Simulation summary

Crystal; Symmetry; Case; lab value; Theory; Remark; Result
trigonal SnPtSe4; P-3m1; platinum-site aluminum, 25% Al; -; BEEF-vdW; -; computed electronic gap between occupied and empty levels 0.000 eV
orthorhombic Zr2Co2Al; Immm; neutral interstitial boron atom, 30-atom cell; -; AM05; -; D(E) averaged from about 0.4 eV below to about 0.4 eV above EF 0.860 states/eV per atom
rhombohedral FeIr2Pd(11-20) slab; R3m; 4.0 Å film; -; PBEsol; -; electron work function 4.74 eV
cubic V6PtIn; Pm-3; platinum-site gold, 1 in 4; -; HSE06; -; D(E) averaged from about 0.4 eV below to about 0.4 eV above EF 0.732 states/eV per atom
rhombohedral MgCu2Se2; R-3m; -; -; HSE06; -; computed bandgap energy 1.33 eV
half-Heusler MnPtSn; F-43m; -; ordered moment 3.52 μB (cubic half-Heusler, for Mn, 2 K, powder neutron diffraction); WC; -; "D(E) averaged from about 0.4 eV below to about 0.4 eV above EF 0.622 states/eV per atom; spin polarization ratio near the Fermi energy -17.61 %; largest single-site spin moment (m_max) 3.760 μB"
Sr3Ag2Fe2O5S2; I4/mmm; neutral Fe vacancy, 28-atom cell; -; r2SCAN; not the ground state; "net spin magnetisation per cell 12.01 μB; largest single-site spin moment (m_max) 3.506 μB"
Au3In; Pmmn; (001) surface, 15.4 Å film; -; HSE06; -; electron work function 4.64 eV
rhombohedral LaY3Zr4O14; R-3m; -; -; r2SCAN; -; E_form -3.85 eV/atom
tetragonal MgY2Al; P4/mmm; -; -; HSE06; -; D(E) averaged from about 0.4 eV below to about 0.4 eV above EF 0.552 states/eV per atom
monoclinic Sc6Sb2As3Te; C2/m; neutral antisite tellurium on the arsenic sublattice (site 1 of 2), 36-atom cell; -; HSE06; -; D(E) averaged from about 0.4 eV below to about 0.4 eV above EF 0.249 states/eV per atom
monoclinic CaBiSbO4; Cm; -; -; HSE06; doubtful: it includes the strain energy of another functional's geometry; enthalpy of mixing ΔH_mix from the C2/m end members CaBi2O4 and CaSb2O4 6.503 meV atom⁻¹
tetragonal ordered MgSe0.8Te0.2(100) slab; I-4m2; 4.3 Å film; -; MS0; -; E_vac − E_CBM 2.84 eV
orthorhombic BaMnF4(010) slab; Cmc21; 15.1 Å film; -; PBEsol; not the ground state; net magnetic moment μ 0.83 μB per atom
Ti2Nb; -; film with its surfaces parallel to the (001) planes, about 13 Å thick, with Hf for the outermost Ti; -; r2SCAN; -; electron work function 3.27 eV
monoclinic Ba6Ga2O; P21/c; barium-site lanthanum (site 1 of 3), 1 in 24; -; r2SCAN+SOC; doubtful: it includes the strain energy of another functional's geometry; substitution energy E_sub -0.22 eV
monoclinic ordered Au4AgIn0.5Ga0.5; C2/m; -; -; HSE06; -; E_form -0.09 eV/atom
trigonal Co7Ni2(10-11) slab; P-31m; 9.4 Å film; -; r2SCAN; -; net magnetic moment μ 1.63 μB per atom
tetragonal Ti5AlPb2(101) slab; I4/mcm; 11.6 Å film; -; HSE06; -; D(E) averaged from about 0.2 eV below to about 0.2 eV above EF 0.707 states/eV per atom
monoclinic KBiO2; C2/c; bismuth-site lead, 1 in 8; -; PBE0; -; "computed maximum gap around the Fermi energy 1.670 eV; computed electronic gap between occupied and empty levels 1.638 eV; net spin magnetisation per cell 1 μB; largest single-site spin moment (m_max) 0.178 μB"
monoclinic Sr2SbAsO6; C2/m; -; -; r2SCAN; -; volume 13.3 A^3/atom
tetragonal ScAg2Zn(110) slab; P4mm; 11.7 Å film; -; r2SCAN+D3(BJ); -; surface energy per unit area 1.34 J m-2
ZnAlNO; Pca21; (100) surface, 11.0 Å film; -; LDA; -; ionization energy 5.79 eV
delafossite CuInO2; R-3m; indium-site molybdenum, 1 in 7; -; r2SCAN; -; "net spin magnetisation per cell 3 μB; largest single-site spin moment (m_max) 2.489 μB"
monoclinic ordered MoS1.5Te0.5; C2/m; -; -; LDA; -; computed direct band gap 1.297 eV
monoclinic Ge3SiC; C2/m; neutral germanium monovacancy (next to 1 C), 30-atom cell, from the pure elements; -; HSE06; doubtful: it includes the strain energy of another functional's geometry; formation energy E_f 1.89 eV
tetragonal MoNi2Cu; P4/mmm; -; -; HSE06; -; D(E) averaged from about 0.4 eV below to about 0.4 eV above EF 0.467 states/eV per atom
monoclinic Sc3In2Se6(010) slab; C2/m; 5.8 Å film; -; PBEsol; -; surface energy per unit area 0.89 J m-2
tetragonal Ta2Co2AlSb; I-42d; -; -; r2SCAN; -; volume 16.4 A^3/atom
TiVO3; R3c; -; -; r2SCAN; -; "lattice parameter a 5.035 Å; cell length c 14.04 Å"
2H-CrS2; P63/mmc; neutral S vacancy, 24-atom cell; -; rVV10; doubtful: the moment doesn't fit the electron count, so bands are partly filled on this k-mesh; "net spin magnetisation per cell 2.125 μB; largest single-site spin moment (m_max) 0.972 μB"
orthorhombic Ba5SrZrO8; Immm; -; -; evGW0@PBEsol; -; computed bandgap energy 4.37 eV